## α-platinum dioxide (P-3m1, #164), nanosheet, 4L
r²SCAN+D3(BJ) results
computed minimum direct energy gap: 2.293 eV

## ordered Sc0.5Al0.5N (R-3m, #166), (10-10)-oriented surface, 4.4 Å thick film
GGA-PBEsol results
computed minimum direct energy gap: 0.146 eV

## silica (I41/amd, #141), (100)-oriented surface, 7.1 Å thick film
PBE0@PBE results
computed minimum direct energy gap: 7.187 eV
observed: bulk SiO2 (P42/mnm): optical gap = 8.75 eV (single crystal, 290 K, optical absorption threshold)

## antimony trisulfide (R-3m, #166), nanosheet, layer count 1
HSEsol results
computed minimum direct energy gap: 1.341 eV
observed: bulk Sb2S3 (Pnma): smallest direct gap = 1.72 eV (single crystal, optical absorption)

## Hf2S3Se (Cm), sheet, 2 layers
r²SCAN+D3(BJ) results
computed minimum direct energy gap: 1.278 eV

## β-lead(II) oxide, nanosheet, layer count 1
PBE+D3(BJ) results
computed minimum direct energy gap: 2.866 eV
observed: bulk PbO (P4/nmm): smallest direct gap = 2.84 eV (300 K, optical absorption)

## periclase (magnesium oxide), (110)-oriented surface, 7.4 Å thick film
LAK results
computed minimum direct energy gap: 2.371 eV
observed: bulk MgO (Fm-3m): band gap = 7.7 eV (direct, optical)

## SnGeSSe (Pmc21, #26), (110)-oriented surface, 11.7 Å thick film
GGA-PBEsol results
computed minimum direct energy gap: 1.048 eV